DFT results

FeIr2Rh in Pmm2 / PBEsol (remark: not the ground state) / volume: 13.2 Å³/atom
CsS3 in P-1 / HSE06 / volume: 33.3 Å³/atom; vs lab value: volume 30.64 Å³/atom (diffraction)